Calculated properties

[r²SCAN+rVV10] C11H6Cl2FN (P-1): average volume per atom = 11.3 Å3/atom; vs experiment: volume = 12.08 Å³/atom (296 K, diffraction)
[r²SCAN] YMg2Pt2 intermetallic (I4/mmm): E_form = -0.93 eV atom⁻¹
[HSE06] C18H26CuN4O4 (P-1): maximum absolute site-projected moment within Cu spheres = 0.72 μ_B
[r²SCAN] ZrRh4Al3 intermetallic (R-3m): unscreened Drude plasma frequency ħω_p = 3.76 eV, lowest of the three principal unscreened plasma energies = 3.19 eV, energy of the lowest plasmon mode = 18.86 eV, absorptance averaged over the solar spectrum in the opaque limit = 51 %, daylight transmittance of a 10 nm film = 28 %, hyperbolic bandwidth = 0.00 eV
[r²SCAN] GdBi2O4I (P4/mmm): DOS effective mass md* of the conduction band = 0.26 m_0, effective density of states for electrons at room temperature = 3.3e+18 cm⁻³, gap to the next-higher conduction band in the same spin channel = 1.56 eV, hole effective mass = 0.77 m_0, density-of-states mass md* for holes = 3.3 m_0, valence band effective density of states Nv at room temperature = 1.5e+20 cm⁻³
[r²SCAN] Rb2Zn3PdF12 (rubidium zinc palladium fluoride) (R-3m): minimum Pd–F interatomic distance = 1.92 Å, minimum Zn–F interatomic distance = 1.96 Å, minimum Rb–F interatomic distance = 2.91 Å
[r²SCAN+U] LaY3Mo4O14 (lanthanum yttrium molybdenum oxide) (P-1): hull distance = 2 meV atom⁻¹, theoretical density = 6.02 g/cc
[r²SCAN+rVV10] C16H13ClO2S (P-1): E_form = -0.10 eV atom⁻¹
[r²SCAN+rVV10] NH4InBr4 (I41/a): me* in the ab plane = 0.48 m_0, electron effective mass along [001] = 0.55 m_0
[r²SCAN] Au4InSnSb2 (gold indium tin antimonide) (I4/mmm): Im ε_inter at ħω = 3 eV = 6.1, Im ε_inter at ħω = 5 eV = 3.2
[HSE06] NaHoCl4 (sodium holmium chloride) (P2/c) (remark: 4f levels left out): computed minimum direct energy gap = 6.29 eV
[r²SCAN+SOC] Cu4SiP8 (I41/a): VB spin splitting = 0.00 meV, valence-band spin-splitting strength αv = 0.00 eV Å, SOC-induced conduction-band spin splitting = 0.00 meV, spin-splitting parameter α of the conduction band = 0.00 eV Å
[r²SCAN+rVV10] SrRh4Bi12 intermetallic (Im-3): shear modulus μ = 36.3 GPa, Young's modulus of elasticity = 94.8 GPa, Poisson's ratio ν = 0.30, theoretical density = 10.8 g/cc, incompressibility K = 80.8 GPa, A^U = 0.58
[r²SCAN] ScTiCu4GaAl (P4/mmm): real part of the dielectric function at 633 nm = 0.87, ε2 at 633 nm = 13
[r²SCAN shifted to the HSE06 gap] Rh3InSnS2 (rhodium indium tin sulfide) (R-3m): computed onset–gap separation (E_onset − E_gap) = 0.09 eV, lowest photon energy with direct absorption coefficient α_dir ≥ 10 μm⁻¹ = 0.77 eV, direct absorption coefficient at 589 nm = 70 per μm, maximum theoretical PV efficiency for a 0.5-micrometer-thick absorber (direct absorption only) = 11.0 %
[HSE06] AcZrSbO6 (P-31c): computed bandgap energy = 5.18 eV